When BaHfN2 in I-42d is calculated with PBEsol (remark: without LO-TO splitting), the highest-frequency Γ mode without LO–TO splitting is 812 cm⁻¹.
We ran r²SCAN+D3(BJ) on TiMoSSe3 in P3m1 (+1.6% biaxial strain in the (0001) plane, other dimensions held) (remark: without LO-TO splitting) and found that its highest-frequency Γ mode without LO–TO splitting is 376 cm⁻¹.
We ran r2SCAN on NbWSiC3 in P3m1 (remark: without LO-TO splitting) and found that its highest-frequency Γ mode without LO–TO splitting is 751 cm⁻¹.
We ran r²SCAN+D3(BJ) on SbS in P-3m1 ([11-20], [0001] shear strain component = +1.5%) (remark: without LO-TO splitting) and found that its highest-frequency Γ mode without LO–TO splitting is 279 cm⁻¹.
We ran HSE06+D3(BJ) on 2H-niobium(IV) sulfide (-2.4% (0001) biaxial strain) (remark: without LO-TO splitting) and found that its highest-frequency Γ mode without LO–TO splitting is 467 cm⁻¹. Experimentally, unstrained NbS2 (3-layer polytype, R3m) has a highest zone-centre phonon of 450 cm⁻¹ (Raman spectroscopy).
When CsCaP in P4/nmm is calculated with PET-OMat-S (machine-learned potential) (remark: without LO-TO splitting), the highest-frequency Γ mode without LO–TO splitting is 232 cm⁻¹.
When HfNb5Pd2 in Immm (-1% (100) biaxial strain) is calculated with r2SCAN (remark: without LO-TO splitting), the highest-frequency Γ mode without LO–TO splitting is 230 cm⁻¹.
When BAl2N3 in Cmc21 is calculated with PET-OMAD-S (machine-learned potential) (remark: without LO-TO splitting), the highest-frequency Γ mode without LO–TO splitting is 900 cm⁻¹.
When PtAl4 in R-3m is calculated with HSE06 (remark: without LO-TO splitting), the highest-frequency Γ mode without LO–TO splitting is 381 cm⁻¹.
We ran r2SCAN on cubic BAs in F-43m (at 6 GPa) (remark: without LO-TO splitting) and found that its highest-frequency Γ mode without LO–TO splitting is 725 cm⁻¹. Experimentally, BAs (zinc blende, F-43m) at ambient pressure has a highest zone-centre phonon of 698 cm⁻¹ (single crystal, 294 K, Raman spectroscopy).
We ran r2SCAN on Sr5MgS6 in C2/m ([010] axis strained uniaxially by +1.2%) (remark: without LO-TO splitting) and found that its highest-frequency Γ mode without LO–TO splitting is 264 cm⁻¹.
We ran HSE06 on CdRuPdIn in F-43m (constrained to the MgRuPdIn lattice) (remark: without LO-TO splitting) and found that its highest-frequency Γ mode without LO–TO splitting is 203 cm⁻¹.